r2SCAN+rVV10 gives AlB2N3 [Fmm2] (at 1 GPa) an a-axis lattice constant of 6.208 Å, a unit-cell edge length b of 8.122 Å, a length of lattice vector c of 4.662 Å, a theoretical density of 2.561 g/cc, a mean nearest-neighbour distance of 1.510 Å and a d_min(Al–first shell) of 1.780 Å.
GGA-PBEsol gives ordered Cd0.2Mg0.8O [I-4m2, tetragonal] (-1.6% biaxial strain in the (001) plane) an a-axis lattice constant of 3.245 Å, a length of lattice vector c of 23.94 Å, a theoretical density of 3.815 g/cc, a mean nearest-neighbour distance of 1.995 Å, a d_min(Cd–first shell) of 2.184 Å and a maximum first-shell Cd–neighbour separation r_max of 2.184 Å.
r²SCAN predicts that HfZrGe2O8 [I-4, tetragonal] (-1% biaxial strain in the (001) plane) has an a-axis lattice constant of 4.814 Å, a length of lattice vector c of 10.63 Å, a theoretical density of 7.322 g/cc, a mean nearest-neighbour distance of 1.825 Å, a d_min(Ge–first shell) of 1.768 Å and a maximum first-shell Ge–neighbour separation r_max of 1.768 Å.
r2SCAN+rVV10 predicts that HfGeTi2O8 [Pmm2] has an a-axis lattice constant of 3.096 Å, a unit-cell edge length b of 3.683 Å, a length of lattice vector c of 11.43 Å, a theoretical density of 6.049 g/cc and a mean nearest-neighbour distance of 1.887 Å.
GGA-PBEsol predicts that Hf2Ti3N5 [R-3m] (-1% uniaxial strain along [0001]) has an a-axis lattice constant of 3.084 Å, a length of lattice vector c of 36.86 Å, a theoretical density of 9.360 g/cc, a mean nearest-neighbour distance of 2.150 Å, a d_min(Ti–first shell) of 2.115 Å and a maximum first-shell Ti–neighbour separation r_max of 2.164 Å.
GGA-PBEsol gives titanium orthosilicate [Cmmm, orthorhombic] an a-axis lattice constant of 6.239 Å, a unit-cell edge length b of 6.294 Å, a length of lattice vector c of 2.786 Å, a theoretical density of 4.249 g/cc, a mean nearest-neighbour distance of 1.826 Å and a d_min(Ti–first shell) of 1.913 Å.
PBE+D3(BJ) predicts that In3GaTe2Se2 [P3m1, trigonal] (-3.6% biaxial strain in the (0001) plane) has an a-axis lattice constant of 3.967 Å, a length of lattice vector c of 17.27 Å, a theoretical density of 5.836 g/cc, a mean nearest-neighbour distance of 2.668 Å, a d_min(In–first shell) of 2.616 Å and a maximum first-shell In–neighbour separation r_max of 2.790 Å.
GGA-PBEsol predicts that In5Sc3N8 [Cmm2] has an a-axis lattice constant of 6.996 Å, a unit-cell edge length b of 7.000 Å, a length of lattice vector c of 9.803 Å, a theoretical density of 5.680 g/cc, a mean nearest-neighbour distance of 2.121 Å and a d_min(N–first shell) of 2.092 Å.
GGA-PBE predicts that B2 ScAg has an a-axis lattice constant of 3.438 Å, a theoretical density of 6.243 g/cc and a mean nearest-neighbour distance of 2.978 Å. In the lab, it shows a = 3.412 Å (CsCl type, 298 K).
r²SCAN predicts that SnSi2 [I41/amd, tetragonal] has an a-axis lattice constant of 4.967 Å, a length of lattice vector c of 9.692 Å, a theoretical density of 4.858 g/cc, a mean nearest-neighbour distance of 2.529 Å and a closest interatomic contact involving tin of 2.766 Å.
r²SCAN gives ZrNb2N3 [Immm, orthorhombic] (+2% biaxial strain in the (001) plane) an a-axis lattice constant of 3.215 Å, a unit-cell edge length b of 4.529 Å, a length of lattice vector c of 9.445 Å, a theoretical density of 7.706 g/cc, a mean nearest-neighbour distance of 2.219 Å and a d_min(Zr–first shell) of 2.223 Å.
GGA-PBEsol gives Ge2SiN4 [Pm, monoclinic] an a-axis lattice constant of 7.907 Å, a unit-cell edge length b of 3.024 Å, a length of lattice vector c of 7.913 Å, a theoretical density of 4.647 g/cc, a mean nearest-neighbour distance of 1.786 Å and an interaxial angle β in the conventional cell of 120.0 deg.
GGA-PBEsol gives Cs2HgF4 [I4/mmm, tetragonal] an a-axis lattice constant of 4.650 Å, a length of lattice vector c of 14.30 Å, a theoretical density of 5.825 g/cc and a mean nearest-neighbour distance of 2.447 Å. Measurements on Cs2HgF4 (I4/mmm) find a = 4.625 Å (single crystal, single-crystal diffraction).
LDA gives ordered Si0.5Ge0.5 [Pmm2, orthorhombic] (+1.5% biaxial strain in the (001) plane) an a-axis lattice constant of 3.965 Å, a unit-cell edge length b of 11.88 Å, a length of lattice vector c of 5.427 Å, a theoretical density of 3.925 g/cc, a mean nearest-neighbour distance of 2.383 Å and a d_min(Ge–first shell) of 2.395 Å.
GGA-PBEsol gives wurtzite aluminum antimonide an a-axis lattice constant of 4.349 Å, a length of lattice vector c of 7.159 Å, a theoretical density of 4.212 g/cc, a mean nearest-neighbour distance of 2.668 Å, a d_min(Sb–first shell) of 2.668 Å and a maximum first-shell Sb–neighbour separation r_max of 2.678 Å. In experiments on AlSb (cubic, F-43m), the density is 4.26 g/cm³ (298 K).
GGA-PBEsol gives B2 HfCo [Pm-3m, cubic] (remark: not the ground state) an a-axis lattice constant of 3.105 Å, a theoretical density of 13.17 g/cc and a mean nearest-neighbour distance of 2.689 Å. As measured, it has a = 3.165 Å (primitive cubic, powder, mechanically alloyed).
rev-vdW-DF2 predicts that MnSnN2 [P3m1, trigonal] has an a-axis lattice constant of 3.148 Å, a length of lattice vector c of 6.858 Å, a theoretical density of 5.691 g/cc and a mean nearest-neighbour distance of 1.929 Å.
rev-vdW-DF2 predicts that Sn3S2Se [C2/m] (+2% uniaxial strain along [001]) has an a-axis lattice constant of 11.60 Å, a unit-cell edge length b of 4.100 Å, a length of lattice vector c of 12.74 Å, a theoretical density of 5.471 g/cc, a mean nearest-neighbour distance of 2.649 Å and a d_min(Se–first shell) of 2.740 Å.
GGA-PBE predicts that paraelectric lithium niobate [R-3c, rhombohedral] (-1% biaxial strain in the (0001) plane) has an a-axis lattice constant of 5.170 Å, a length of lattice vector c of 13.89 Å, a theoretical density of 4.583 g/cc, a mean nearest-neighbour distance of 1.961 Å, a d_min(Li–first shell) of 1.954 Å and a maximum first-shell Li–neighbour separation r_max of 1.954 Å. Measurements on unstrained LiNbO3 (R-3c) find a = 5.138, c = 13.499 Å (diffraction). Measurements on unstrained LiNbO3 (trigonal, R3c) find a density of 4.64 g/cm³ (X-ray density).
GGA-PBE predicts that CuAl2-type chromium diantimonide (spins alternating (001) planes) has an a-axis lattice constant of 6.574 Å, a length of lattice vector c of 5.994 Å, a theoretical density of 7.576 g/cc and a mean nearest-neighbour distance of 2.897 Å. Experimentally, CrSb2 (loellingite, Pnnm) has a density of 7.25 g/cm³ (80 K).
r²SCAN predicts that ZrSi4GeN8 [I-4] (+0.8% biaxial strain in the (001) plane) has an a-axis lattice constant of 6.806 Å, a length of lattice vector c of 6.510 Å, a theoretical density of 4.276 g/cc, a mean nearest-neighbour distance of 1.766 Å, a d_min(Ge–first shell) of 1.908 Å and a maximum first-shell Ge–neighbour separation r_max of 1.908 Å.
GGA-PBE gives La3Cr3Bi4 [I-4, tetragonal] an a-axis lattice constant of 10.43 Å and a length of lattice vector c of 10.43 Å.
PBE+U gives TbGdOs2Sn4 [Immm] an a-axis lattice constant of 4.517 Å, a unit-cell edge length b of 9.799 Å and a length of lattice vector c of 17.12 Å.
GGA-PBE predicts that FeCoSn2 [P2/m, monoclinic] has an a-axis lattice constant of 5.163 Å, a unit-cell edge length b of 4.333 Å, a length of lattice vector c of 9.392 Å and an interaxial angle β in the conventional cell of 90.20 deg.